DFT results

crystal  space group  functional  atomic volume [Å3/atom]  experiment
Cs4NiAu3O  Cm, monoclinic  DFT (PBE)  38.5  -
Fe3O4  C2/c, monoclinic  r²SCAN+U  10.7  Fe3O4 (Fd-3m): volume 10.57 Å³/atom (diffraction)
NiRhZn2  Fm-3m, cubic  r2SCAN meta-GGA  12.5  -
Zr2CuHg  Fm-3m, cubic  r2SCAN meta-GGA  19.6  -
Fe3O2Br5  Imm2, orthorhombic  r²SCAN+U+rVV10  26.1  -
AuGaTe2  I-42d  r²SCAN+rVV10  29.6  -
α-CdSO4  Pmn21, orthorhombic  DFT (PBE)  13.1  volume 12.12 Å³/atom (diffraction)
MnNi6AlH  F-43m, cubic  r2SCAN meta-GGA  10.1  -
Na2CoF6  P42/mnm, tetragonal  r²SCAN+U  12.8  -
Hg2OCl  C2/c  DFT (PBE)  21.9  volume 20.19 Å³/atom (diffraction)
NaOCN  Pmn21, orthorhombic  r2SCAN meta-GGA  13.5  -
Ra3FeO5  Ibam, orthorhombic  r2SCAN meta-GGA  18.8  -
Cs2AgAu  Fm-3m, cubic  r²SCAN+rVV10  38.6  -
LiCuNbO4  C2/c, monoclinic  r2SCAN meta-GGA  11.4  -
Ba3SiO3  Cmcm, orthorhombic  r2SCAN meta-GGA  21.9  -
Fr2TiF6  Fm-3m, cubic  HSE06 hybrid DFT  22.9  -
ThIrAs  P213, cubic  r2SCAN meta-GGA  23.2  -
(SOCl2)(PO2Cl3)  P1, triclinic  r²SCAN+rVV10  22.4  -
Ag2CrReO6  R-3, rhombohedral  r²SCAN+U  11.1  -
TlCuSe  Pnma, orthorhombic  r2SCAN meta-GGA  23.7  -
KLiCrO4  P63  r2SCAN meta-GGA  15.4  KLiCrO4 (Pna21): volume 15.01 Å³/atom (diffraction)
KB5C  Ima2, orthorhombic  DFT (PBE)  10.1  -
CsZnGaF6  Imma, orthorhombic  HSE06 hybrid DFT  15.6  -
BaZr(BO3)2  P21/m, monoclinic  r2SCAN meta-GGA  12.2  BaZr(BO3)2 (R3c): volume 13.07 Å³/atom (diffraction)